{"compound": "InTeI", "space_group": "P2₁/c", "method": "HSE06 hybrid DFT", "computed bandgap energy [eV]": 2.30}
{"compound": "Lu₂TlC", "space_group": "P6₃/mmc", "method": "r2SCAN meta-GGA", "calculated density [g/cm³]": 11.20, "cohesive energy [eV per atom]": 5.15, "total density of states (TDOS) at EF [per eV per atom]": 0.379}
{"compound": "δ′-NbN", "space_group": "P63/mmc", "method": "r2SCAN meta-GGA", "volume [Å3/atom]": 10.6, "measured": "volume 10.55 Å³/atom (diffraction)"}
{"compound": "RbMgSF", "space_group": "P63mc", "method": "r²SCAN+rVV10", "calculated density [g/cm³]": 2.89, "energy above the convex hull of competing phases [meV atom⁻¹]": 48, "cohesive energy [eV per atom]": 4.02}
{"compound": "lead telluride", "space_group": "P6₃/mmc", "method": "r²SCAN+rVV10", "volume [Å3/atom]": 34.5, "measured": "PbTe (Fm-3m): volume 33.90 Å³/atom (diffraction)"}
{"compound": "Be₄TlAs₃", "space_group": "P4/mmm", "method": "r2SCAN meta-GGA", "volume [Å3/atom]": 17.4}
{"compound": "As4Te3S3", "space_group": "P21", "method": "r²SCAN+rVV10", "net magnetic moment μ [μ_B/atom]": 0.00}
{"compound": "NaAlSeS", "space_group": "Pna2₁", "system": "temperature: 300", "method": "r2SCAN meta-GGA", "largest principal value of the r2SCAN BTE lattice thermal conductivity tensor at 300 K [W/(m K)]": 2.47, "isotropic average of the lattice thermal conductivity tensor at 300 K without isotopic disorder (phonon Boltzmann equation, r2SCAN meta-GGA) [W/(m K)]": 2.00, "four-phonon scattering rate of heat-carrying phonons normalized to their total rate at 300 K (Boltzmann equation, r2SCAN functional) [%]": 23, "mean free path above which phonons carry half of the heat at 300 K (Boltzmann transport, r²SCAN) [nm]": 53.0}